{"formula": "In2ZrF6", "sg": "C2/m", "case": "+1% uniaxial strain along [100]", "xc": "DFT (PBEsol)", "computed electronic band gap [eV]": 2.68}
{"formula": "Zn2Ni3Y", "sg": "#65", "xc": "DFT (r2SCAN)", "electron-phonon resistivity at 300 K [micro-ohm cm]": 19.0}
{"formula": "WNi3Ga2", "sg": "P4/mmm", "xc": "PET-OMat-S (machine-learned potential)", "lowest zone-center optical phonon frequency (negative if imaginary) [1/cm]": 85.95}
{"formula": "SnPb4Te5", "sg": "#12", "xc": "DFT (PBEsol)", "lowest zone-center optical phonon frequency (negative if imaginary) [1/cm]": 37.89, "average κL at 300 K [W/m·K]": 1.875, "κl,avg (300 K, no isotope scattering) [W/m·K]": 1.880, "experiment": "Pb0.8Sn0.2Te (alloy, Fm-3m): thermal conductivity = 0.92 W/(m K) (295 K, less the electrons' part)"}
{"formula": "SiS2", "sg": "#58", "xc": "PET-OMat-S (machine-learned potential)", "volume per atom [A^3/atom]": 17.6, "experiment": "SiS2 (I-42d): volume = 21.34 Å³/atom (diffraction)"}
{"formula": "HfMgO3", "sg": "#161", "xc": "hybrid DFT (HSE06)", "formation energy from the elements [eV/atom]": -3.27}
{"formula": "Cu3ReV4As4", "sg": "#107", "xc": "DFT (PBEsol)", "formation energy from the elements [eV/atom]": -0.21}
{"formula": "NiCoNbSi2", "sg": "#119", "xc": "HSE12", "remark": "doubtful", "volume per atom [A^3/atom]": 12.9}
{"formula": "InY2AlN4", "sg": "I-4", "xc": "DFT (r2SCAN)", "computed minimum vertical band gap [eV]": 2.287}
{"formula": "Ti2HfN2", "sg": "#71", "xc": "DFT (r2SCAN)", "DOS within ~0.2 eV of EF [states/eV per atom]": 0.388, "unscreened plasma energy averaged over polarisation directions [eV]": 4.085, "product of resistivity and electron mean free path, averaged over directions [10⁻¹⁶ Ω m²]": 13.95}
{"formula": "PtZrHfSe6", "sg": "#156", "xc": "r²SCAN+rVV10", "lowest zone-center optical phonon frequency (negative if imaginary) [1/cm]": 19.88}
{"formula": "K2NaZnF6", "sg": "I4/m", "xc": "hybrid DFT (HSE06)", "remark": "doubtful: the average over energy may be far from the value at the Fermi level itself, and can even change the other way", "DOS within ~0.2 eV of EF [states/eV per atom]": 0.623}
{"formula": "Zn4Mg2S5Te", "sg": "#143", "xc": "hybrid DFT (HSE06)", "hole effective mass mh* harmonically averaged over directions [m_e]": 0.485, "G_VRH [GPa]": 26.17, "Young's modulus (Voigt–Reuss–Hill average) [GPa]": 69.03, "elastic tensor component C11 [GPa]": 102.4, "elastic tensor component C12 [GPa]": 50.10, "elastic tensor component C13 [GPa]": 39.83}
{"formula": "ZrMg2S4", "sg": "#12", "xc": "MACE-MPA-0 (machine-learned potential)", "formation energy from the elements [eV/atom]": -1.40}
{"formula": "NiPt2Co", "sg": "#10", "case": "under biaxial strain of +1.2% in the (001) plane", "xc": "DFT (r2SCAN)", "volume per atom [A^3/atom]": 13.7}
{"formula": "SrPtPb3", "sg": "I4mm", "case": "at 5 GPa", "xc": "MACE-MPA-0 (machine-learned potential)", "lowest zone-center optical phonon frequency (negative if imaginary) [1/cm]": 23.71}